Simulation summary

Zn2SnGeN4 [I-4] was studied in LDA, where its theoretical Eg^dir equals 1.264 eV.
ordered MgS₀.₂Se₀.₈ [I4/mmm, No. 139] (+1.5% biaxial strain in the (001) plane) was studied in HSE06, where its theoretical Eg^dir equals 2.858 eV.
BeHg₂S₃ [Imm2, No. 44] was studied in HISS, where its theoretical Eg^dir equals 1.910 eV.
Ag₃PS₄ (silver tetrathiophosphate) [Pmn2₁, No. 31] (+1.5% biaxial strain in the (001) plane) was studied in HISS, where its theoretical Eg^dir equals 2.803 eV, its strain energy equals 2.351 meV/atom and its avg. in-plane stress (+ = tension) equals 1.139 GPa. Experimentally, unstrained Ag3PS4 (Pmn21) has an optical gap of 2.43 eV (at room temperature, by diffuse reflectance).
Within HSE06, Li₃Tl₂Br₅ [C2/m, No. 12] (+1% biaxial strain in the (001) plane) is found to have a theoretical Eg^dir of 4.304 eV.
Within N12-SX, BaGeF₄ [P4/mmm, No. 123] is found to have a theoretical Eg^dir of 6.077 eV.
Within r2SCAN, Ga₃PAs₂ [I4̄m2, No. 119] is found to have a theoretical Eg^dir of 1.359 eV.
Li5AuO2Te [P4/mmm] was studied in HSEsol, where its theoretical Eg^dir equals 1.804 eV.
Within PBE0, ordered Hg₀.₂₅Cd₀.₇₅S₀.₅Se₀.₅ [Pmm2, No. 25] (on the lattice of HgMg3S2Se2) is found to have a theoretical Eg^dir of 2.007 eV.
Within WC, NaCuS [P6₃/mmc, No. 194] is found to have a theoretical Eg^dir of 0.550 eV.
Within GW (G₀W₀@PBE), CdZn₂S₃ [I4̄m2, No. 119] (-1.5% biaxial strain in the (001) plane) is found to have a theoretical Eg^dir of 2.605 eV.
InTaO₄ (indium tantalate) [Cmmm, No. 65] was studied in HSE06, where its theoretical Eg^dir equals 4.144 eV.
Within LC-ωPBE, In₆NP₄As [P3m1, No. 156] is found to have a theoretical Eg^dir of 4.225 eV.
Within DD-RSH-CAM, MgBi₂HfO₆ [R3, No. 146] (+4.5% shear strain between [11-20] and [0001]) is found to have a theoretical Eg^dir of 5.370 eV.
Al8P4As3Sb [P3m1] (-2.25% uniaxial strain along [11-20], other dimensions held) was studied in r2SCANh, where its theoretical Eg^dir equals 1.343 eV.
CaZn₂P₂ [P3̄m1, No. 164] (+4.5% uniaxial strain along [11-20]) was studied in DD-PBE0, where its theoretical Eg^dir equals 1.289 eV.